Simulation summary

With PET-OMat-S (machine-learned potential), we obtain for K3NaFeCl6 in R-3m a V/N of 30 Å³ per atom. Measurements on K3NaFeCl6 (R-3c) find a volume of 26.34 Å³/atom (293 K, diffraction).
Calculations on K2NiF4-type MoSr2O4 (external pressure of 2 GPa) with GGA-PBE yield a V/N of 14 Å³ per atom.
Calculations on PdIrFe2 in P4/mmm ((001) in-plane biaxial strain of -0.8%) with GGA-PBE yield a V/N of 13 Å³ per atom.
Calculations on Sn3GeSi2N8 in Pm (uniaxial strain ε = -1.5% along [010]) with GGA-PBE yield a V/N of 14 Å³ per atom.
With GGA-PBEsol, we obtain for ordered Hf0.8Ti0.2C in Immm ((100) in-plane biaxial strain of +0.8%) a V/N of 12 Å³ per atom.
Calculations on ZrSi2N4 in P21/m with PET-OMAD-S (machine-learned potential) yield a V/N of 12 Å³ per atom.
With rev-vdW-DF2, we obtain for CdSiO2 in P-6m2 a V/N of 13 Å³ per atom.
Calculations on CsYHgSe3 in Cmcm (+1% biaxial strain in the (001) plane) with GGA-PBEsol yield a V/N of 31 Å³ per atom. In the lab, unstrained CsYHgSe3 (Cmcm) shows a volume of 30.65 Å³/atom (153 K, diffraction).
Calculations on ordered Sc0.5Al0.5N in R-3m with optB88-vdW yield a V/N of 10 Å³ per atom.
Calculations on pre-perovskite PbTiO3 in I4/m (-0.75% biaxial strain in the (001) plane) with GGA-PBE yield a V/N of 15 Å³ per atom. As measured, unstrained PbTiO3 (I4/m) has a volume of 14.65 Å³/atom (293 K, diffraction).
Calculations on CoMn in Pm-3m ((111) in-plane biaxial strain of +1.5%) with PET-OMat-S (machine-learned potential) yield a V/N of 12 Å³ per atom.
With GGA-PBE, we obtain for WHf3C4 in R-3m ((11-20) in-plane biaxial strain of +1.2%) a V/N of 12 Å³ per atom.